r2SCANh gives AlF12Mn2Na5 (#2) a computed bandgap energy of 3.56 eV. r2SCAN+U predicts that AuCoO2 (#166) has a computed bandgap energy of 0.69 eV. PBEsol predicts that Ac2Al4Cd3Mg (#115) has a computed bandgap energy of 0.00 eV. r2SCANh gives Ir5O30Ta9 (#5) a computed bandgap energy of 2.22 eV. DD-r2SCANH with spin-orbit coupling gives CuH2Li (#166) a computed bandgap energy of 1.12 eV. r2SCAN gives NOSc2 (#123) a computed bandgap energy of 0.00 eV. DD-r2SCANH with spin-orbit coupling gives ordered Mg0.75Cd0.25Te (#115) a computed bandgap energy of 3.14 eV. In the lab, Mg0.75Cd0.25Te (alloy, F-43m) shows a band gap of 2.8 eV (film). r2SCANh gives As2Ga2OSr (#31) a computed bandgap energy of 2.10 eV. DD-r2SCANH with spin-orbit coupling gives ZnAl3GeN5 (P2221) a computed bandgap energy of 4.55 eV. HSE06 predicts that BO19Ta7 (#6) has a computed bandgap energy of 3.77 eV. PBE0 predicts that Ba3Si6O6(CN2)3N4 (P1) has a computed bandgap energy of 6.42 eV. r2SCAN gives ordered In0.5Al0.5O (#33) a computed bandgap energy of 1.32 eV.